Computed values

BaGaPd2Sb (space group P4/nmm) by HSE06 => calculated energy gap 0.0 eV
InAl3As2P2 (space group Pmm2) by r²SCAN0 => calculated energy gap 2.6 eV
iridium (space group R-3m) by r²SCAN+SOC => calculated energy gap 0.0 eV [measured: Ir (phase not stated): band gap 0 eV (metallic, no gap)]
(001)-oriented barium triselenide surface (space group Cmcm), 11.7 Å film by HSE06 => calculated energy gap 1.5 eV [measured: bulk BaSe3 (P-421m): band gap 1.6 eV (powder, optical absorption edge)]
C6MoTa4V (space group C2/m) by LDA => calculated energy gap 0.0 eV
(010)-oriented IrSiTe surface (space group P2_1/c), 6.3 Å film by LDA => calculated energy gap 0.2 eV
Sn2Ge3S2Se3 (space group Cm), (010) surface, 4.0 Å film by WC => calculated energy gap 1.1 eV
Hf3PtS4Te4 (space group P2/m), sheet, 2 layers by HSE06+D3(BJ) => calculated energy gap 0.0 eV
(001)-oriented Rh2Sn surface (space group Pnma), 4.0 Å film by PBEsol => calculated energy gap 0.0 eV
CI6Si2Y6 (space group C2/m) by SCAN+rVV10 => calculated energy gap 0.5 eV
CoAl3 (space group P42/mnm), (100) surface, 9.3 Å film by HSE06 => calculated energy gap 0.0 eV
(010)-oriented BaGa2Mg5 surface (space group Immm), 12.2 Å film by HSE06 => calculated energy gap 0.0 eV
S7Sn2TeW2 (space group P1) by rVV10 => calculated energy gap 0.0 eV
In4SSe2Te (space group Pm) by LDA => calculated energy gap 0.3 eV
Ag2O6TeZn2 (space group C2/m) by HSE06 => calculated energy gap 2.1 eV
(110)-oriented Ga4Mg2Zn3 surface (space group Fmmm), 8.8 Å film by r²SCAN => calculated energy gap 0.0 eV